Task: estimate the r2SCAN result for AlCHf3 (space group Cmcm).
Answer: E_form -0.68 eV atom⁻¹

Task: estimate the r2SCAN+rVV10 result for half-Heusler GeInLi.
Answer: crystal elongation from the Wulff construction 1, equilibrium morphology flatness 1, weighted surface energy of the Wulff shape 0.836 J m⁻², 5 nm particle formation energy -0.180 eV atom⁻¹ and ECS sphericity 0.94

Task: estimate the HSE06+D3 result for ordered Hg0.75Cd0.25Se (space group Pmn21).
Answer: E_form -0.37 eV atom⁻¹

Q: What does HSE06, as a correction to r2SCAN+rVV10 give for the (110) face of HgSnTe4Tl2 (space group I-42m) (remark: about 0.9 eV more on a face of like energy)?
A: The HSE06-calculated ionization energy (IE) is 4.33 eV and the EA (HSE06) is 3.87 eV.

Q: What does the study of a defect (r2SCAN, along one configuration coordinate) give for a Cs dopant on a Ba site (CsBa) in BBaF2GaO3 (space group P63/m)?
A: The FWHM of the defect emission band at 300 K is 0.84 eV and the Huang-Rhys factor of the defect is 17.7.

Task: estimate the r2SCAN+rVV10 result for GdTe6Th (space group Amm2).
Answer: interlayer slip barrier per unit area 4.11 meV/Å²

Q: What does HSE06 give for Al4Ba6O15Y2 (space group P2/c)?
A: The calculated electronic band gap is 5.55 eV.

Task: estimate the r2SCAN+rVV10 result for the (100) face of AsRhSb (space group P21/c).
Answer: vacuum work function 4.95 eV

Q: What does r2SCAN+rVV10 give for wurtzite magnesium telluride (space group P63mc)?
A: The volume is 33.4 Å^3/atom.
Experimentally, it has a volume of 33.00 Å³/atom (diffraction).

Task: estimate the r2SCAN result for Cs4P2Zn (space group R-3m).
Answer: E_form -0.52 eV atom⁻¹

Q: What does RPBE give for the (111) face of L12 Pt3Sc (space group Pm-3m)?
A: The adsorption energy of OH calculated with the RPBE functional is -0.33 eV.

Task: estimate the r2SCAN result for Ag2GaTe3 (space group Cc).
Answer: net spin moment 0.00 μB/atom